DFT results

According to HSE06, an Y-for-Gd substitution (Y_Gd) (site 2 of 2) in gadolinium indate (GdInO3) (space group P6_3cm, hexagonal) (substituted fraction x = 1/6) has a computed widest gap near the Fermi level of 3.439 eV, a computed gap between filled and empty levels of 3.439 eV, a net spin moment of the cell of 35 μB and a largest spin moment on one atom of 6.843 μB.
According to HSE06, Pb7S2Se2Te3 (space group C2/m, monoclinic) has a lattice constant a of 7.663 Å, a lattice constant b of 4.423 Å and a lattice constant c of 25.44 Å.
At the r2SCAN level, the (010) face of SnMnSb2O8 (space group Cmmm, orthorhombic) (3.4 Å thick film) (remark: not the ground state) shows a surface energy of 0.93 J/m2.
According to r2SCAN, ReGe5N6O3 (space group P1, triclinic) (well-separated dopants) has a net spin moment of the cell of 2 μB, a largest spin moment on one atom of 0.446 μB and an interaction energy of the pair (negative for attraction) of -0.083 eV.
According to MS1, a neutral B-site vacancy (V_B) in GaInNb4B2 (space group P-6m2, hexagonal) (32-atom cell, μ_i = μ_i(pure element)) (remark: doubtful: it includes the strain energy of another functional's geometry) has a formation energy of 3.13 eV.
At the SevenNet-0 (machine-learned potential) level, ZnHfO3 (space group R-3) shows a shear modulus (Hill average) of 32.72 GPa, a Young's modulus (Hill average) of 91.71 GPa, an elastic constant C11 of 264.8 GPa, an elastic constant C12 of 149.2 GPa, an elastic constant C13 of 100.3 GPa and an elastic constant C33 of 200.1 GPa.
According to r2SCAN, a P-for-O substitution (P_O) (site 6 of 8) in GaV3O8 (space group P1, triclinic) (substituted fraction x = 1/24) has a lattice constant a of 3.677 Å, a lattice constant b of 6.337 Å, a lattice constant c of 6.618 Å, a mean distance from the doped site to its 3 nearest neighbours of 2.280 Å and a change in volume per atom of 4.208 %.
At the r2SCAN level, Ag4Mg6Ba (space group P-6m2, hexagonal) shows a lattice constant a of 7.974 Å and a lattice constant c of 4.559 Å.
At the SOGGA level, the (110) face of elemental gallium (Ga) (space group Cmcm, orthorhombic) (7.9 Å thick film) (remark: doubtful) shows a work function of 3.88 eV. Measurements on Ga (Cmce) find a work function of 4.2 eV.
According to HSE06, SrSe3 (space group P-421m) has a computed band gap of 2.03 eV.
According to r2SCAN, Ca substituting for Ba (next to 3 Ba, 12 Mg and 1 Sr) in Ba3SrMg8 (space group P3m1) (1 in 9) has a substitution energy of 0.03 eV.
According to WC, PdSeS (space group P2_13, cubic) (remark: doubtful: it includes the strain energy of another functional's geometry) has an energy of mixing from PdSe2 and PdS2 in the Pa-3 structure of 18.16 meV/atom.
According to B3PW91, a neutral Se-site vacancy (V_Se) (site 3 of 6) in Rb2Si2Se5 (space group C2/c, monoclinic) (36-atom host supercell) has a computed widest gap near the Fermi level of 3.829 eV and a computed gap between filled and empty levels of 3.829 eV.
At the PBEsol level, RhFeBaAs2 (space group I-4m2, tetragonal) shows a density of states within about 0.4 eV of the Fermi level of 0.599 states/eV per atom.
According to PBEsol+DMFT, a neutral He interstitial in VMnAl2 (space group P4/mmm) (32-atom cell) has a largest lasting moment of a d shell in the paramagnet of 2.738 μB and a largest instantaneous moment of a d shell of 3.071 μB.
According to TM, an In-for-Tl substitution (In_Tl) in TlSbP2S6 (space group P2_1, monoclinic) (substituted fraction x = 1/4) has a computed widest gap near the Fermi level of 2.051 eV and a computed gap between filled and empty levels of 2.051 eV. Experimentally, undoped TlSbP2S6 (P21) has a band gap of 2.34 eV (powder, diffuse reflectance).
At the r2SCAN level, a neutral La-site vacancy (V_La) in Al3Cu2La (space group P6/mmm, hexagonal) (72-atom cell, μ_i = μ_i(pure element)) (remark: doubtful) shows a formation energy of 4.24 eV.
At the BEEF-vdW level, Y3Cu9ZnGa5 (space group C2/c) (far pair) (remark: doubtful: it includes the strain energy of another functional's geometry) shows an interaction energy of the pair (negative for attraction) of 0.015 eV.
According to HSE06, Ga3Al3AgSr (space group P4mm, tetragonal) has a density of states within about 0.4 eV of the Fermi level of 0.246 states/eV per atom and an energy of mixing from SrAgAl6 and SrAgGa6 in the P4/mmm structure of -18.41 meV/atom.
At the PBEsol level, a neutral Te vacancy in La2PTe (space group R-3m) (28-atom cell) shows a density of states within about 0.4 eV of the Fermi level of 0.525 states/eV per atom.
According to r2SCAN, a neutral Fr-site vacancy (V_Fr) (7-fold site) in Fr2Se3 (space group Cc, monoclinic) (30-atom host supercell) has a mean outward shift of the defect site's first shell of neighbours of 0.111 Å and a largest shift of a host atom of 0.271 Å.
At the r2SCAN level, a neutral Ir antisite on the Ti site (Ir_Ti) in Zn3Ir2Ti3 (space group P-62m, hexagonal) (24-atom host supercell) shows a density of states within about 0.4 eV of the Fermi level of 0.534 states/eV per atom.
According to r2SCAN-L, Ge2TeS3 (space group C2, monoclinic) has a volume of 27.2 Å³/atom.
According to optB88-vdW, a neutral C vacancy in MgV4AlC2 (space group P-6m2) (32-atom cell, from the pure elements) (remark: doubtful: it includes the strain energy of another functional's geometry) has a formation energy of 2.82 eV.